DFT results

- TlAlAs2 in P4/mmm, at 4.5 GPa: DFT (PBEsol) (remark: without LO-TO splitting) top optical phonon 226 cm-1
- PbSi$_{2}$Ge$_{3}$ in I$\bar{4}$m2, no. 119: DFT (PBEsol) (remark: without LO-TO splitting) top optical phonon 368 cm-1
- Sb2SeTe2, sheet: DFT (r2SCAN) (remark: without LO-TO splitting) top optical phonon 185 cm-1
- Ni4GeSi3 in Pm: MACE-MPA-0 (machine-learned potential) (remark: without LO-TO splitting) top optical phonon 359 cm-1
- PbGeC2 in P3m1: PET-MAD-S 1.6 (machine-learned potential) (remark: without LO-TO splitting) top optical phonon 718 cm-1
- ordered Sn$_{0.25}$Si$_{0.75}$O$_{2}$ in P3m1, no. 156: SevenNet-l3i5 (machine-learned potential) (remark: without LO-TO splitting) top optical phonon 1185 cm-1
- wurtzite gallium(III) arsenide, uniaxial [0001] strain of +1.2%: Tersoff (force field) (remark: without LO-TO splitting) top optical phonon 347 cm-1; vs observed: GaAs (P63mc): highest zone-centre phonon 267 cm⁻¹ (nanostructure, Raman scattering at room temperature)
- C11b AlCr$_{2}$ in I4/mmm, no. 139, uniaxial [110] strain of -1%: DFT (PBEsol) (remark: without LO-TO splitting) top optical phonon 396 cm-1
- B2 NiAl in Pm-3m: PET-MAD-S 1.6 (machine-learned potential) (remark: without LO-TO splitting) top optical phonon 303 cm-1
- indium monotelluride in P$\bar{6}$m2, no. 187: SevenNet-0+D3(BJ) (machine-learned potential) (remark: without LO-TO splitting) top optical phonon 206 cm-1
- Al$_{2}$TiLa$_{3}$O$_{9}$ in Cmmm, no. 65: MACE-MPA-0 (machine-learned potential) (remark: without LO-TO splitting) top optical phonon 691 cm-1
- Sn2GeSiO8 in I-4: rigid-ion Morse (force field) (remark: without LO-TO splitting) top optical phonon 884 cm-1
- YScAlN3 in P3m1: MACE-MPA-0 (machine-learned potential) (remark: without LO-TO splitting) top optical phonon 653 cm-1
- CsLiTe2 in P63/mmc, at 1.5 GPa: DFT (PBEsol) (remark: without LO-TO splitting) top optical phonon 211 cm-1
- Zr$_{2}$FeKO$_{6}$ in Amm2, no. 38: SevenNet-0 (machine-learned potential) (remark: not the ground state; without LO-TO splitting) top optical phonon 794 cm-1
- B$_{2}$NP in P$\bar{6}$m2, no. 187: PET-OMAD-S+D3(BJ) (machine-learned potential) (remark: without LO-TO splitting) top optical phonon 1356 cm-1
- CdCaSi$_{2}$O$_{6}$ in C2/c, no. 15: DFT-LDA (remark: without LO-TO splitting) top optical phonon 1057 cm-1
- ordered Ta$_{0.5}$Nb$_{0.5}$P in Pmma, no. 51: SevenNet-l3i5 (machine-learned potential) (remark: without LO-TO splitting) top optical phonon 374 cm-1
- rock-salt CaO in Fm-3m, at 9 GPa: DFT (r2SCAN) (remark: without LO-TO splitting) top optical phonon 340 cm-1; vs observed: CaO (Fm-3m) at ambient pressure: highest zone-centre phonon 295 cm⁻¹ (infrared dielectric response)
- ordered W$_{0.6}$Mo$_{0.4}$Si$_{2}$ in Fmmm, no. 69: DFT (PBEsol) (remark: without LO-TO splitting) top optical phonon 446 cm-1
- Be$_{4}$CdS$_{4}$Te in R3m, no. 160: PET-OMat-S (machine-learned potential) (remark: without LO-TO splitting) top optical phonon 612 cm-1
- 2H-tungsten diselenide in P6$_{3}$/mmc, no. 194: optB88-vdW (remark: without LO-TO splitting) top optical phonon 290 cm-1; vs observed: highest zone-centre phonon 310 cm⁻¹ (resonant Raman scattering)
- ordered In$_{0.5}$Al$_{0.5}$Sb in R3m, no. 160: PBE+D3 (remark: without LO-TO splitting) top optical phonon 308 cm-1
- Mg4ZrSnO8 in P2/m: MACE-MPA-0+D3(BJ) (machine-learned potential) (remark: without LO-TO splitting) top optical phonon 682 cm-1
- rock-salt hafnium monocarbide in Fm$\bar{3}$m, no. 225: RPBE (remark: without LO-TO splitting) top optical phonon 418 cm-1
- BiNiCu$_{2}$ in Fm$\bar{3}$m, no. 225: SevenNet-l3i5 (machine-learned potential) (remark: without LO-TO splitting) top optical phonon 120 cm-1
- ordered Zr$_{0.25}$Hf$_{0.75}$O$_{2}$ in C222, no. 21: SevenNet-l3i5+D3(BJ) (machine-learned potential) (remark: without LO-TO splitting) top optical phonon 797 cm-1
- InB$_{2}$N$_{3}$ in Cmc2$_{1}$, no. 36, +0.75% biaxial strain parallel to (100): DFT (PBEsol) (remark: without LO-TO splitting) top optical phonon 1019 cm-1
- hexagonal gallium(II) telluride: PBE+D3(BJ) (remark: without LO-TO splitting) top optical phonon 281 cm-1; vs observed: GaTe (P63/mmc): highest zone-centre phonon 287.1 cm⁻¹ (film, micro-Raman)
- K$_{3}$Br$_{2}$I in I4/mmm, no. 139: MACE-MPA-0 (machine-learned potential) (remark: without LO-TO splitting) top optical phonon 120 cm-1
- Si2GeSn in P3m1: SevenNet-0 (machine-learned potential) (remark: without LO-TO splitting) top optical phonon 344 cm-1
- ordered In$_{0.5}$Ga$_{0.5}$P$_{0.5}$As$_{0.5}$ in R3m, no. 160, -0.5% biaxial strain parallel to (0001): PET-OMat-S (machine-learned potential) (remark: without LO-TO splitting) top optical phonon 328 cm-1